DFT results

## B5AsP4 (I-4m2), (001) surface
r²SCAN+rVV10 results
remark: may be polar
E_surf: 2.13 J/m²

## MnSrGe (P4/nmm, no. 129)
r2SCAN results
enthalpy of formation: -0.58 eV/atom

## NbS (I4_1md, no. 109)
r2SCAN results
modulus of rigidity: 103 GPa
E: 261 GPa

## La2NiSi2 (Cmcm), (010) surface
RPBE results
RPBE molecular adsorption energy of N2: -1.27 eV

## SnHf3O8 (Cmmm, no. 65)
r2SCAN results
atomic volume: 12.4 A^3/atom

## Ga2Cd3Ge3O12 (Ia-3d, no. 230)
r2SCAN results
ρ: 6.46 g/cm3
decomposition energy ΔEd (compound minus competing phases): -30 meV atom⁻¹
cohesive energy: 4.52 eV/atom

## AlW2B2 (P4/mbm, no. 127)
r2SCAN results
enthalpy of formation: -0.34 eV/atom

## Mn2AlC (P63/mmc), (10-10) surface
r2SCAN results
E_surf: 1.71 J/m²

## NiSe (R3m), (10-10) surface, slab: large
r2SCAN results
ΔE_COOH* (r2SCAN): -0.41 eV
ΔE_HCOO* (r2SCAN): 0.00 eV
COOH adsorption energy minus HCOO adsorption energy with the r2SCAN meta-GGA functional: -0.41 eV

## ordered W0.5Mo0.5O3(100) surface (P-43m, no. 215)
r2SCAN results
E_surf: 0.45 J/m²

## Al8Bi2Ca4Te13 (I-4, no. 82)
r²SCAN+rVV10 results
atomic volume: 33.9 A^3/atom

## Al10Zn7Mg4 (P-3, no. 147)
r2SCAN results
atomic volume: 16.3 A^3/atom

## TaOI3(40-3) surface (C2/m, no. 12)
r²SCAN+rVV10 results
E_surf: 0.15 J/m²

## BeSb2O6 (P4_2/mnm, no. 136)
HSE06 results
computed lowest direct bandgap: 3.60 eV
computed band gap including spin-orbit coupling: 3.61 eV
ρ: 6.31 g/cm3
decomposition energy ΔEd (compound minus competing phases): 25 meV atom⁻¹

## Ga2ZnTa(110) surface (Cmmm, no. 65)
PBEsol results
E_surf: 1.39 J/m²

## FeLi2O2 (C2/m, no. 12)
r²SCAN+U results
total magnetic moment per atom: 0.00 μB/atom

## AgSrAsO4 (Cmcm, no. 63)
r2SCAN results
total magnetic moment per atom: 0.00 μB/atom

## NiBeF6 (P2_1/c, no. 14)
r²SCAN+rVV10 results
modulus of rigidity: 31 GPa
E: 71 GPa

## Li3InV2O8 (R3), neutral O vacancy, O-rich
r2SCAN results
defect formation enthalpy ΔHf: 3.84 eV

## Ag2SeS (I-42d), (110) surface
r2SCAN results
electron work function: 6.19 eV

## TiB2 (I4_1/amd, no. 141)
r2SCAN results
atomic volume: 8.4 A^3/atom
experiment: TiB2 (P6/mmm): volume = 8.55 Å³/atom (diffraction)

## B2 NiAl (Pm-3m)
r2SCAN results
√⟨v_F²⟩: 7.84 10⁵ m/s
a-axis plasma frequency: 7.35 eV
plasma frequency for light polarized along b: 7.35 eV
Drude plasma frequency for E ∥ c: 7.35 eV

## MnWTaSi6 (I4mm, no. 107)
r2SCAN results
enthalpy of formation: -0.28 eV/atom

## Au14Y6Cs (P4/mmm, no. 123)
r2SCAN results
modulus of rigidity: 27 GPa
E: 71 GPa